DFT results

compound & symmetry & case & expt. & theory & remark & result \\
\hline
Ca$_{3}$Ti$_{2}$Si$_{3}$O$_{12}$ garnet & - & - & - & DFT-r2SCAN & - & crystal density 3.64 g/cm³; energy above the convex hull of competing phases -18 meV/atom; cohesive energy 6.46 eV per atom \\
Li$_{4}$YAs$_{2}$ & #166 & - & - & DFT-r2SCAN & - & formation energy from the elements -0.96 eV per atom \\
LiNi3AlO5 & C2/m & - & - & r2SCAN+U & - & MFP above which phonons contribute half of κ$_{L}$ at room temperature from the Boltzmann transport equation with r²SCAN+U 51.5 nm; four-phonon scattering fraction for heat-carrying modes at room temperature from the Boltzmann transport equation with r2SCAN+U 9.9 % \\
GdTb(PO4)2 & I-4m2 & - & - & DFT-HSE06 & without scattering by spins & κ$_{lat}$ (a axis, 300 K, HSE06 BTE) 11.31 W/m-K; κ$_{L}$ along b at room temperature (BTE, HSE06) 11.31 W/m-K; κ$_{L}$,c (300 K, BTE, HSE06) 15.57 W/m-K; isotropic average of κ$_{l}$ at room temperature in the absence of isotopic disorder (HSE06 Boltzmann transport calculation) 12.80 W/m-K; lattice thermal conductivity along the most conductive direction at room temperature from the Boltzmann transport equation with HSE06 15.57 W/m-K \\
Ba$_{6}$ZrS$_{8}$ & #225 & - & - & DFT-HSE06 & - & theoretical VBM–CBM gap 3.17 eV \\
NaMg$_{4}$P$_{3}$ & #166 & - & - & r2SCAN+rVV10 & - & a-axis lattice thermal conductivity at room temperature (r2SCAN, phonon BTE) 3.41 W/m-K; BTE-calculated b-direction phonon thermal conductivity κ$_{ph}$ at room temperature in r2SCAN 3.41 W/m-K; κ$_{L}$ along c at room temperature (r2SCAN-BTE) 1.63 W/m-K; phonon mean free path at 50% cumulative lattice thermal conductivity at room temperature (BTE, r2SCAN) 7.6 nm; κ$_{L}$ (avg., isotopically pure, 300 K, r2SCAN-BTE) 2.84 W/m-K; relative weight of four-phonon processes in the scattering of heat-conducting phonons at room temperature (r2SCAN Boltzmann transport) 17.5 % \\
Ba$_{2}$ZnSb$_{2}$ & #72 & - & - & r2SCAN+rVV10 & - & theoretical Kane energy E$_{P}$ of the lowest direct interband transition 0.00 eV \\
Ba3Sc4O9 & R-3m & - & - & r2SCAN0 & - & optical permittivity ε$_{opt}$ 3.87; lowest optical phonon frequency ω$_{opt}$(Γ) -62 cm-1; highest zone-centre vibrational frequency including the LO shift 754 cm-1 \\
rock-salt barium polonide & - & - & - & AMSET without the carriers' screening of phonons (r2SCAN's bands fitted to HSE06's, with spin-orbit coupling) & - & μ$_{h}$ (AMSET, 600 K) 15 cm² V⁻¹ s⁻¹; (S²σ)_max for hole doping (AMSET, T = 600 K) 4.9 μW/(cm K²); S (AMSET, p = 10¹⁹ cm⁻³, T = 600 K) 329 μV K⁻¹; peak p-type ZT at 600 K with an assumed lattice thermal conductivity 0.24; hole drift mobility along the second-best axis at T = 600 K from AMSET 15 cm² V⁻¹ s⁻¹; Fröhlich scattering rate for holes in the pristine material at 600 K 272.3 per ps \\
Yb$_{2}$ZnSe$_{4}$ (310) surface & #227 & - & - & DFT-r2SCAN & - & surface energy 0.49 J/m² \\
YCrO3 & Pnma & - & - & Boltzmann equation in r2SCAN+U & without scattering by spins & lattice thermal conductivity anisotropy κ$_{max}$/κ$_{min}$ at room temperature (r2SCAN+U, BTE) 1.01; lowest directional κ$_{L}$ at room temperature (r2SCAN+U, phonon BTE) 9.55 W/m-K; average lattice thermal conductivity at room temperature (r2SCAN+U) 9.60 W/m-K \\
Li$_{2}$SrGeS$_{4}$ & #121 & - & band gap 3.75 eV (powder, optical absorption edge) & DFT-HSE06 & - & theoretical VBM–CBM gap 3.24 eV \\
SrAg$_{2}$GeSe$_{4}$ & #23 & - & - & DFT-HSE06 & - & theoretical VBM–CBM gap 0.78 eV \\
FeAl2O4 & Fd-3m & - & formation enthalpy -472.18 kcal/mol (298 K) & DFT-r2SCAN & - & formation energy from the elements -2.72 eV per atom \\
GeSe2 & Fdd2 & start: r²SCAN, carriers: electrons & - & G0W0@r2SCAN, with spin-orbit coupling where it matters, averaged at 300 K, over all directions & - & average electron effective mass m$_{e}$* from G0W0 1.89 m₀ \\
ordered Mg$_{0.5}$Hg$_{0.25}$Cd$_{0.25}$S & #121 & - & - & DFT-r2SCAN & - & max. principal κ$_{L}$ (300 K, BTE, r2SCAN) 4.74 W/m-K \\
CsN & #2 & - & - & DFT-r2SCAN & - & highest zone-centre vibrational wavenumber excluding the longitudinal-optical (LO) shift 1652 cm-1; absolute Raman efficiency of the dominant line in the 700–1400 cm⁻¹ window 0.0 10⁻⁹ per cm and steradian; Raman efficiency summed over all non-longitudinal modes between 700 and 1400 cm⁻¹ 0.0 10⁻⁹ per cm and steradian \\
aluminum arsenite & #62 & - & - & r2SCAN+rVV10 & - & crystal density 5.09 g/cm³; energy above the convex hull of competing phases 220 meV/atom; cohesive energy 5.19 eV per atom \\
LaBiO$_{3}$ & #161 & - & - & DFT-r2SCAN & - & a-axis lattice thermal conductivity at room temperature (r2SCAN, phonon BTE) 2.70 W/m-K; BTE-calculated b-direction phonon thermal conductivity κ$_{ph}$ at room temperature in r2SCAN 2.70 W/m-K; κ$_{L}$ along c at room temperature (r2SCAN-BTE) 2.33 W/m-K; phonon mean free path at 50% cumulative lattice thermal conductivity at room temperature (BTE, r2SCAN) 17.0 nm; κ$_{L}$ (avg., isotopically pure, 300 K, r2SCAN-BTE) 2.58 W/m-K; relative weight of four-phonon processes in the scattering of heat-conducting phonons at room temperature (r2SCAN Boltzmann transport) 9.4 % \\
Sc$_{3}$GeS$_{2}$ & #164 & - & - & DFT-r2SCAN & - & formation energy from the elements -1.72 eV per atom \\
lithium borocarbide & #194 & - & - & MPB, on r2SCAN with the gap of HSE06 & - & minimum pitch between two waveguides at 1310 nm 905 nm \\
Bi$_{3}$In$_{3}$Se$_{8}$ & #166 & - & - & r2SCAN+rVV10 & - & crystal density 6.35 g/cm³; energy above the convex hull of competing phases 89 meV/atom; cohesive energy 3.12 eV per atom; density of states at the Fermi level 0.21 per eV per atom \\
Zr2Cu2Zn15 & R-3m & - & - & r2SCAN with the coupling to phonons & - & Sommerfeld coefficient γ (r2SCAN, SOC-corrected where applicable) 16.24 mJ/(mol K²) \\
sodium orthothioborate & #15 & - & - & DFT-r2SCAN & - & formation energy from the elements -1.13 eV per atom \\